Simulation summary

Crystal	Space group	System	Method	Remark	Highest-frequency Γ mode without LO–TO splitting [cm⁻¹]	lab value
RbKSb2S4	C2	+1.6% biaxial strain in the (001) plane, other dimensions held	hybrid DFT (HSE06)	without LO-TO splitting	350	-
Ta2WNi	P4/mmm	-	HSEsol	without LO-TO splitting	216	-
delafossite CuInO2	R-3m	+3.6% shear strain between [11-20] and [1-100]	DFT (r2SCAN)	without LO-TO splitting	672	unstrained CuInO2 (3-layer polytype, R-3m): highest zone-centre phonon = 678 cm⁻¹ (powder, Raman)
Cd3Zn2Te5	R3m	+3% uniaxial strain along [11-20], other dimensions held	Stillinger-Weber (force field)	without LO-TO splitting	258	-
NaScTe₂	P6₃/mmc, #194	-	DFT-LDA	without LO-TO splitting	257	-
SrAuSb	P-6m2, #187	-	AM05	without LO-TO splitting	160	-
CuAlSn	F-43m, #216	-	DFT (PBEsol)	without LO-TO splitting	211	-
Li2PbSe2	P-3m1	-	DFT (PBEsol)	without LO-TO splitting	324	-